Computed values

Compound & Symmetry & Case & experiment & Functional & Remark & Highest Γ-point phonon frequency [cm-1] \\
\hline
cubic CaTiO3 & Pm-3m & - & - & MACE-MPA-0+D3(BJ) (machine-learned potential) & without LO-TO splitting & 587 \\
Ti2WMoAl12 & P4/mmm & - & - & EAM (force field) & doubtful: it relaxed to a cell whose proportions differ from the given one's by over 8%; without LO-TO splitting & 283 \\
trigonal ordered Mg$_{0.25}$Zn$_{0.75}$S & P3m1, no. 156 & - & - & MACE-MPA-0+D3(BJ) (machine-learned potential) & without LO-TO splitting & 367 \\
PtS2 & - & sheet, on the lattice of PtSe2 & - & PET-OMAD-S+D3(BJ) (machine-learned potential) & without LO-TO splitting & 326 \\
trigonal Cd$_{2}$Mn$_{2}$SeTe$_{3}$ & P3m1, no. 156 & - & - & SevenNet-l3i5 (machine-learned potential) & without LO-TO splitting & 165 \\
HfZrSe4 & P-3m1 & +2% biaxial strain in the (0001) plane & - & PBE+D3(BJ) & without LO-TO splitting & 246 \\
tetragonal HfNbTi$_{2}$O$_{8}$ & P$\bar{4}$m2, no. 115 & - & - & SevenNet-l3i5 (machine-learned potential) & without LO-TO splitting & 660 \\
orthorhombic Ti$_{4}$AgCu$_{3}$ & Amm2, no. 38 & - & - & PET-MAD-S 1.6 (machine-learned potential) & without LO-TO splitting & 312 \\
hexagonal InBC & P$\bar{6}$m2, no. 187 & - & - & LDA & without LO-TO splitting & 1004 \\
rhombohedral VNi$_{4}$Si$_{10}$ & R$\bar{3}$m, no. 166 & - & - & SevenNet-0 (machine-learned potential) & without LO-TO splitting & 346 \\
LiAg5Sn2 & Pm & - & - & PET-MAD-S 1.6 (machine-learned potential) & without LO-TO splitting & 304 \\
cubic CsI & - & - & highest zone-centre phonon = 63.71 cm⁻¹ (measured phonon dispersion) & PBEsol & without LO-TO splitting & 59 \\
orthorhombic Ga$_{2}$SbP$_{2}$As & Imm2, no. 44 & - & - & PBEsol & without LO-TO splitting & 375 \\
trigonal CrMo$_{2}$N$_{3}$ & P$\bar{3}$m1, no. 164 & - & - & MACE-MPA-0 (machine-learned potential) & without LO-TO splitting & 622 \\
orthorhombic YNiGa$_{3}$ & Cmmm, no. 65 & - & - & PET-OMat-S (machine-learned potential) & without LO-TO splitting & 258 \\
trigonal Ga$_{5}$AlN$_{6}$ & P3m1, no. 156 & ε$_{biax}$ = -1.2% in the (10$\bar{1}$0) plane & - & r2SCAN & without LO-TO splitting & 814 \\
alpha-BeO & - & - & highest zone-centre phonon = 1097 cm⁻¹ (bromellite, Raman) & PBEsol & without LO-TO splitting & 871 \\
AlB2-type YB$_{2}$ & P6/mmm, no. 191 & - & - & r2SCAN & without LO-TO splitting & 606 \\
B2 ThAs & - & - & - & r2SCAN & without LO-TO splitting & 133 \\
orthorhombic ordered Rb$_{0.5}$Li$_{0.5}$Ge & Imm2, no. 44 & - & - & PBEsol & without LO-TO splitting & 326 \\
monoclinic Nb$_{8}$CN$_{7}$ & C2/m, no. 12 & - & - & PET-OMAD-S (machine-learned potential) & without LO-TO splitting & 727 \\
Y2MnFePb2 & P-4m2 & - & - & PET-OMat-S (machine-learned potential) & without LO-TO splitting & 192 \\
spinel ZnIn2O4 & Fd-3m & - & - & MACE-MPA-0 (machine-learned potential) & without LO-TO splitting & 557 \\
rhombohedral Nb$_{2}$CN & R$\bar{3}$m, no. 166 & uniaxial strain ∥ [0001]: +1.6%, transverse dimensions constant & - & PET-MAD-S 1.6 (machine-learned potential) & without LO-TO splitting & 598 \\